Calculated properties

When MgP4 (P21/c) is measured, the volume is 19.46 Å³/atom (diffraction). At the r2SCAN+rVV10 level, MgP4 (P21/c) shows an average volume per atom of 19.5 Å3/atom.
At the r2SCAN+U level, Cu2Ti5O11 (P-1) shows a shear modulus of elasticity of 36 GPa and a Young's modulus E of 97 GPa.
At the r2SCAN+rVV10 level, ordered Cd0.5Zn0.5P2 (P41) shows a bulk elastic modulus of 71 GPa.
At the r²SCAN level, RbAgZrSeS2 (P21/m) (elements: metals) shows a minimum site-exchange energy of two unlike atoms of 1.56 eV.
At the r2SCAN+rVV10 level, Ca4Bi4UO13 (P4/m) shows a bulk elastic modulus of 40 GPa.
At the r²SCAN level, Rb2ClF·2H2O (Pmm2) shows a density of 2.48 g/cm^3, a formation energy ΔEcp relative to the most competing phases of 37 meV/atom and a crystal binding energy relative to isolated atoms of 3.49 eV/atom.
At the r²SCAN level, the (10-14) surface of NaSc(CO3)2 (R-3) shows a surface energy per unit area of 0.58 J m-2.
Experiment gives Nb2Se (C2/m) a volume of 18.51 Å³/atom (diffraction). At the r2SCAN+rVV10 level, Nb2Se (P4/nmm) shows an average volume per atom of 19.0 Å3/atom.
At the r²SCAN level, CaNi3ZnC (P6/mmm) shows an average volume per atom of 12.6 Å3/atom.
At the HSEsol level, Ba24RhSb5I30 (C2/m) shows a net spin moment of 0.00 Bohr magnetons per atom.
At the r2SCAN+rVV10 level, the (211) surface of SnGe4 (I41/a) shows a surface energy per unit area of 1.15 J m-2.
At the r2SCAN+U level, the (010) facet of ordered Ba4.5Ca1.5La2Fe4O15 (P1) (remark: may be polar) shows a surface energy per unit area of 1.08 J m-2.
At the r²SCAN level, the (101) facet of Ta7SnO (I-4m2) shows a surface energy per unit area of 1.80 J m-2.
At the r²SCAN level, YSi2 (P6/mmm) shows an enthalpy of formation of -0.55 eV/atom.
According to r2SCAN+U, TiRuCl6 (Fdd2) has a calculated energy band gap of 1.12 eV.
At the r²SCAN level, Hf3Nb2Sb3 (P4/mmm) shows an average volume per atom of 22.0 Å3/atom.
According to r²SCAN, Mg5Ag9 (P4/mmm) has a net spin moment of 0.00 Bohr magnetons per atom.
According to r²SCAN, the (2-1-12) facet of Sc4TiGe3 (P-31m) has a surface energy per unit area of 1.48 J m-2.
At the r²SCAN level, Sc16Ni3Pd5 (R3m) shows a net spin moment of 0.00 Bohr magnetons per atom.
According to HSE, Sc3InS6 (R3) has a calculated energy band gap of 2.41 eV.
At the r2SCAN+rVV10 level, HgCdTeS (R3m) shows an elongation of the Wulff shape of 1.11, a degree of flatness of the equilibrium particle shape of 1, a fractional area of the dominant set of symmetry-equivalent faces on the Wulff polyhedron of 54 %, a Wulff-averaged surface energy of 0.29 J m-2, a formation energy of a 5 nm nanoparticle of -0.316 eV/atom and a sphericity of the equilibrium crystal shape of 0.90.
At the r2SCAN+rVV10 level, CsScO2 (C2/c) shows a shear modulus of elasticity of 11 GPa and a Young's modulus E of 29 GPa.
At the r2SCAN+rVV10 level, La4C9 (I-43d) shows an average volume per atom of 15.6 Å3/atom.
At the r2SCAN+rVV10 level, the (210) facet of Li2RhBi (F-43m) shows an E_vac − EF of 3.74 eV.